Crystal & Space group & Case & Functional & Remark & Result & expt. \\
\hline
Pb₃ZrTi₂O₉ & Pmm2 & N_O (site 3 of 6), 1 in 18 & GGA-PBE & - & calculated max. energy gap near EF 1.276 eV; calculated electronic gap between occupied and empty levels 0.000 eV & - \\
K₃NbSe₄ & R3c & - & GGA-PBEsol & - & cell volume per atom 31 Å³ per atom & - \\
Al₂O₃ & R3m & V_O⁰ (site 3 of 3), 35-atom cell, Al-rich & RPBE & doubtful: it includes the strain energy of another functional's geometry & E_form 1.6 eV & - \\
CdZnO₂ & Cmmm & - & HSE06 & - & calculated band-gap energy 1.6 eV & - \\
AgCuAl & P3m1 & - & PET-MAD-S 1.6 (machine-learned potential) & - & bulk modulus K 102 GPa & - \\
AgCrS₂ & R3m & (112̄0) facet, 5.2 Å film & PET-OMat-S (machine-learned potential) & - & surface formation energy 0.6 J m⁻² & - \\
frankdicksonite (BaF₂) & - & Liᵢ⁰, 24-atom cell, F-rich & SevenNet-0 (machine-learned potential) & - & E_form 0.7 eV & - \\
Bi₂V₂O₇Cl & P1 & close pair & PBE0 & - & calculated electronic gap between occupied and empty levels 3.022 eV; total spin moment ms of the cell 2 μB; largest atomic spin magnetic moment 1.414 μB & - \\
TiCoGe & P6̄2m & - & GGA-PBE & - & cell length a 6.181 Å; c 3.749 Å; crystallographic density Dx 7.205 g/cm3; ⟨dNN⟩ 2.469 Å; mean Ge–neighbor distance (9 nearest neighbors) 2.527 Å & a = 6.222, c = 3.727 Å (Fe2P type, hexagonal, X-ray diffraction) \\
Al₂CS & R3m & (112̄0) facet, 3.5 Å film & GGA-PBE & - & surface formation energy 0.7 J m⁻² & - \\
trigonal Se & - & Cl_Se, 1 in 27 & PBE+D3 & doubtful: it includes the strain energy of another functional's geometry & energy of substitution 0.3 eV & - \\
FeB-type TiSi & Pnma & Ge_Si, 6.25% Ge & GGA-PBE & - & DOS near EF (about ±0.4 eV) 0.426 states/eV per atom & - \\
MnZn5Se6 & Pmm2 & P substituting for Se (site 4 of 4), 1 in 12 & optB88-vdW+U & - & total spin moment ms of the cell 9 μB; largest atomic spin magnetic moment 4.386 μB & - \\
TiTaNbN₃ & Pmm2 & V_Ta⁰, 24-atom cell, from the pure elements & LDA & doubtful: it includes the strain energy of another functional's geometry & E_form 3.4 eV & - \\
wurtzite MgSe & P63mc & (11-20) surface, 4.2 Å film & r²SCAN & - & ionization potential (IP) 6.7 eV & - \\
Ga₅P₂As₃ & R3m & C_P (site 2 of 2), 1 in 8 & PET-MAD-S 1.6+D3(BJ) (machine-learned potential) & - & energy of substitution 2.7 eV & - \\
AlIn₃P₄ & P4̄3m & Hg_Al, 1 in 4 & GGA-PBEsol & doubtful & energy of substitution 2.0 eV & - \\
HfTiSi₄ & P2/c & Nb_Ti, 1 in 4 & GGA-PBE & - & DOS near EF (about ±0.4 eV) 0.292 states/eV per atom & - \\
MgZn₃O₄ & P3m1 & Cu_Mg, 1 in 4 & PET-OMat-S (machine-learned potential) & - & energy of substitution 4.9 eV & - \\
NbW₃S₈ & Pmm2 & As_S (site 3 of 4), 1 in 16 & SCAN & doubtful: it includes the strain energy of another functional's geometry & energy of substitution 2.2 eV & - \\
tr6-CaSi₂ & - & V_Si⁰ (site 2 of 2), 24-atom cell, Si-rich & MS2 & doubtful: it includes the strain energy of another functional's geometry & E_form 2.6 eV & - \\
KO₃Br & R3m & Na_K, 1 in 7 & r²SCAN & - & energy of substitution 0.6 eV & - \\
Ge₈S₂Se₅Te & Pm & - & rev-vdW-DF2 & - & cell length a 8.798 Å; b lattice parameter 3.885 Å; c 10.98 Å; interaxial angle β in the conventional cell 90.55 ° & - \\
WMoSe₄ & Pmma & ultrathin sheet, 1 layer & r2SCAN+rVV10 & - & reciprocal of the direction-averaged inverse hole effective mass 0.535 m_e & - \\
orthorhombic LaScO₃ & - & (1 0 0) facet, 8.6 Å film & GGA-PBE & - & ionization potential (IP) 5.5 eV & - \\
RbRu₂Ge₂ & Fddd & (0 1 0) facet, 10.6 Å film & GGA-PBE & - & surface formation energy 1.1 J m⁻² & - \\
Mg₄SnGeSi₂N₈ & P1 & - & PET-MAD-S 1.6 (machine-learned potential) & - & cell volume per atom 12 Å³ per atom & - \\
InGaAl2P4 & Cm & (010) surface, 5.9 Å film & GGA-PBE & - & E_vac − E_CBM 5.0 eV & - \\
In2SeS & Pmn21 & (100) surface, 8.1 Å film & AM05 & - & E_vac − E_CBM 4.4 eV & - \\
MgCdHgTe₃ & Imm2 & - & PET-OMAD-S (machine-learned potential) & - & cell volume per atom 34 Å³ per atom & - \\
HfZr₂TiN₄ & P2/m & Pb_Zr (site 2 of 2), 1 in 8 & GGA-PBE & doubtful: it includes the strain energy of another functional's geometry & energy of substitution 7.5 eV & - \\
B2 CuPd & - & - & GGA-PBE & - & cell volume per atom 14 Å³ per atom & volume = 13.34 Å³/atom (diffraction) \\